B2PSb (No. 160), (0001) in-plane biaxial strain of +2% by HSE06@PBE -> calculated minimum vertical band gap 1.966 eV
AlB2N3 (No. 119), +1.6% biaxial (001) strain at constant perpendicular cell length by revPBE -> E(ε) − E(0) 7.459 meV per atom, average in-plane normal stress (+ tensile, − compressive) 10.04 GPa
hcp zinc, pressure: 12 GPa by DFT-r2SCAN -> cell volume per atom 13.0 Å³ per atom; vs measured: Zn (P63/mmc) at ambient pressure: volume = 15.21 Å³/atom (diffraction)
Mg3Sb2 (P-3m1) by DFT-PBEsol -> bulk modulus K 45 GPa; vs measured: bulk modulus = 36.4 GPa (resonant ultrasound spectroscopy)
Al4ZnMgO8 (No. 216) by AM05 (remark: doubtful: it includes the strain energy of another functional's geometry) -> mixing energy relative to MgAl2O4 and ZnAl2O4 in the Fd-3m structure -1.752 meV per atom
rhombohedral antimony, pressure: 1.5 GPa by PBE+SOC (remark: doubtful) -> average DOS within approximately ±0.2 eV of the Fermi level 0.068 states/eV per atom
cassiterite (tin dioxide), pressure: 1.5 GPa by PET-OMAD-S (machine-learned potential) -> cell volume per atom 12.1 Å³ per atom; vs measured: SnO2 (P42/mnm) at ambient pressure: volume = 11.91 Å³/atom (diffraction)
fluorite-type SrCl2 (Fm-3m), +1% biaxial strain in the (001) plane by PET-OMat-S (machine-learned potential) -> cell volume per atom 29.6 Å³ per atom; vs measured: unstrained SrCl2 (Fm-3m): volume = 28.23 Å³/atom (diffraction)
zinc-blende CdSe (F-43m) by Stillinger-Weber (force field) -> cell volume per atom 27.7 Å³ per atom; vs measured: CdSe (P63mc): volume = 28.05 Å³/atom (diffraction)
zinc-blende BP (F-43m), -0.75% uniaxial strain along [111] by DFT-PBEsol -> Hill-averaged shear modulus G_H 165.4 GPa, VRH Young's modulus 376.6 GPa, E(ε) − E(0) 1.009 meV per atom, axial stress under uniaxial loading (tensile positive) -3.148 GPa, Poisson's ratio (Hill) 0.138; vs measured: unstrained BP (F-43m): shear modulus = 157 GPa (polycrystal, derived from nanoindentation modulus and X-ray bulk modulus), Young's modulus = 324 GPa, Poisson's ratio = 0.19
ScYGaN3 (P3m1) by DFT-PBEsol -> harmonic average of the effective mass of holes over crystal directions 0.620 m_e, Hill-averaged shear modulus G_H 81.10 GPa, VRH Young's modulus 213.7 GPa, C11 348.5 GPa, C12 140.5 GPa
CaPb (P4/mmm) by DFT-PBEsol -> D_calc 7.152 g/cm^3, mean distance to the closest neighbouring atom 3.383 Å, avg. distance from Ca to its 12 NNs 3.446 Å, avg. distance from Pb to its 12 NNs 3.446 Å
GaSrGeH (No. 156), (0001) in-plane biaxial strain of +0.5% by HSE06@PBE (remark: doubtful: the step to a band edge, which was taken from another method's bands, may not hold here) -> calculated minimum vertical band gap 1.070 eV
zinc-blende AlAs (F-43m) by DFT-PBEsol -> lattice constant a 5.682 Å, D_calc 3.690 g/cm^3, mean distance to the closest neighbouring atom 2.460 Å; vs measured: a = 5.66 Å (cubic, single crystal, 300 K), density = 3.72 g/cm³
niobium by LAK -> average DOS within approximately ±0.2 eV of the Fermi level 1.526 states/eV per atom, mean Fermi velocity ⟨v_F⟩ 5.432 10⁵ m/s
lithium (No. 225) by DFT-r2SCAN -> resistivity ρ at 300 K 8.8 μΩ·cm; vs measured: Li (bcc, Im-3m): resistivity = 8.55 μΩ cm (273 K)
GaIn2As2Sb (No. 119) by DFT-PBEsol -> E_f -0.15 eV per atom
B1 zinc oxide, pressure: 3 GPa by DFT-PBEsol -> lattice constant a 4.252 Å, D_calc 7.030 g/cm^3, mean distance to the closest neighbouring atom 2.126 Å, shortest bond length from O to its first coordination sphere 2.126 Å, longest O bond length in the first coordination shell 2.126 Å, volumetric strain -1.524 %; vs measured: ZnO (rock salt, Fm-3m) at ambient pressure: density = 6.91 g/cm³; ZnO (rocksalt, Fm-3m): a = 4.275 Å (high-pressure phase, X-ray diffraction)
gallium antimonide by DFT-PBEsol -> cell volume per atom 28.6 Å³ per atom
Ni3Pb (Pm-3m) by DFT-PBEsol -> longitudinal sound speed in the polycrystalline material 4.686 km s⁻¹, transverse elastic wave velocity in the polycrystal 2.448 km s⁻¹, Debye temperature derived from elastic moduli 345.1 K
rock-salt niobium carbide by DFT-r2SCAN -> average DOS within approximately ±0.4 eV of the Fermi level 0.353 states/eV per atom, Drude plasma energy ħω_p averaged over directions 7.662 eV, direction-averaged resistivity scaling figure of merit (ρ_0λ) 7.162 10⁻¹⁶ Ω m²
fluorite-type platinum dialuminide (No. 225) by DFT-PBE -> E_f -0.87 eV per atom; vs measured: formation enthalpy = -252 kJ/mol (quoted from the de Boer and Pretorius compilations)
ordered Zr0.25Ti0.75N (No. 123) by PBE+SOC -> average DOS within approximately ±0.2 eV of the Fermi level 0.410 states/eV per atom
HfTaN2 (P-6m2) by DFT-PBEsol -> E_f -1.54 eV per atom